r2SCAN meta-GGA gives ZnPuAsO (No. 166) a ΔHf of -1.83 eV per atom.

r2SCAN meta-GGA gives Sn3GaMg4Ba2 (No. 115) a ΔHf of -0.52 eV per atom.

r2SCAN meta-GGA predicts that GaRh (No. 198) has a ΔHf of -0.66 eV per atom. Experiment gives GaRh (Pm-3m) a formation enthalpy of -146 kJ/mol (give or take 0.024, by direct synthesis calorimetry).

r2SCAN meta-GGA predicts that VTi4S8 (No. 166) has a ΔHf of -1.52 eV per atom.